DFT results

Crystal	Symmetry	System	experimental value	Theory	Volume [Å3/atom]
Ta5W4	P-3m1, no. 164	-	-	r²SCAN+SOC	16.9
Zr2PSe2	C2/m	-	-	HSE06+D3(BJ)	20.9
CrVO4-type TlPO4	-	-	volume 12.73 Å³/atom (diffraction)	GGA-PBEsol	13.2
Ta6NiPt3	Amm2, no. 38	-	-	HSE12s	16.5
Pt3Cu2	R-3m, no. 166	at 8 GPa	-	GGA-PBEsol	13.3
Ta2Ru3VN6	P-6m2, no. 187	-	-	r²SCAN	10.3
Zn3SnSe4	I-42m, no. 121	-	-	PET-OMat-S (machine-learned potential)	27.0
ramsdellite TiO2	-	at 5 GPa	TiO2 (Pnma) at ambient pressure: volume 11.43 Å³/atom (diffraction)	PBEsol+U	11.0
monoclinic LaNbO4	-	-	volume 13.85 Å³/atom (diffraction)	PET-OMat-S+D3(BJ) (machine-learned potential)	14.0
TiIr7	Fm-3m, no. 225	-1% biaxial strain in the (001) plane	-	HISS+SOC	13.7
PtLiZn	I4mm	-	-	SCAN	12.8
rhombohedral Bi	R-3m, no. 166	-	volume 34.99 Å³/atom (4 K, diffraction)	PET-OMat-S (machine-learned potential)	36.7
KHg2-type SrAl2	-	-	-	TM	24.3
FeNi2Te4	C2/m, no. 12	+2% biaxial strain in the (001) plane	-	CHGNet 0.3.0 (machine-learned potential)	20.5
Mg3Cd2ZnSe6	P3m1, no. 156	-	-	r²SCAN	26.5
Ac2SeSBr2	P-4m2	-	-	r²SCAN	33.3
La2Al2Se	R-3m, no. 166	-	-	mBEEF	26.8
AlGa3P2Sb2	Pm, no. 6	-	-	DFT-LDA	23.6
YWO4	Cmmm	-	-	r²SCAN	13.0
Ge5STe4	C2/m	-	-	optB88-vdW	26.8
ZnS	R3m, no. 160	-	ZnS (16-layer polytype, P63mc): volume 19.78 Å³/atom (diffraction)	r²SCAN+D3(BJ)-ATM	19.4
Mg3BeS2Se2	R3m, no. 160	-	-	GGA-PBEsol	22.1
B5N3Sb2	Imm2, no. 44	-	-	PBEsol+SOC	10.6
CoMo3	C2/m, no. 12	-	-	EAM (force field)	15.0